DFT results

SCAN+rVV10 run on hcp Pt finished: volume = 14.9 A^3/atom; vs lab value: Pt (Fm-3m): volume = 15.09 Å³/atom (diffraction)
DFT (PBEsol) run on Na2CdPb (Cmcm, no. 63) finished: volume = 28.1 A^3/atom; vs lab value: Na2CdPb (F-43m): volume = 25.22 Å³/atom (diffraction)
DFT (PBEsol) run on Cr5Ir (P4/mmm), -1% biaxial strain in the (100) plane finished: volume = 11.5 A^3/atom
DFT (PBEsol) run on Ca2LaTaO6 (R-3, no. 148) finished: volume = 14.3 A^3/atom
PET-OMAD-S (machine-learned potential) run on Y4Pt3Ga (Pmm2, no. 25), -2% (001) biaxial strain finished: volume = 21.4 A^3/atom
PET-OMat-S (machine-learned potential) run on NaAuTe2 (C2/m, no. 12), -1% (001) biaxial strain finished: volume = 32.6 A^3/atom
DFT (PBEsol) run on TiSi2 (P6422) finished: volume = 13.9 A^3/atom; vs lab value: TiSi2 (Fddd): volume = 14.14 Å³/atom (diffraction)
GAM run on Ti4FeAl2O (P-3m1, no. 164) (remark: doubtful: it relaxed to a cell whose proportions differ from the given one's by over 8%) finished: volume = 14.3 A^3/atom
DFT (LDA) run on In4NPSb2 (R3m, no. 160), +1.5% (0001) biaxial strain finished: volume = 27.1 A^3/atom
DFT (r2SCAN) run on Tl2TaCl2Br4 (C2/m) finished: volume = 30.2 A^3/atom
mBEEF run on Mg3P2 (C2/m, no. 12), -2.4% (001) biaxial strain finished: volume = 19.0 A^3/atom; vs lab value: unstrained Mg3P2 (Pn-3m): volume = 20.75 Å³/atom (diffraction)
DFT (PBEsol) run on GeC (P3m1, no. 156), external pressure of 10 GPa finished: volume = 11.4 A^3/atom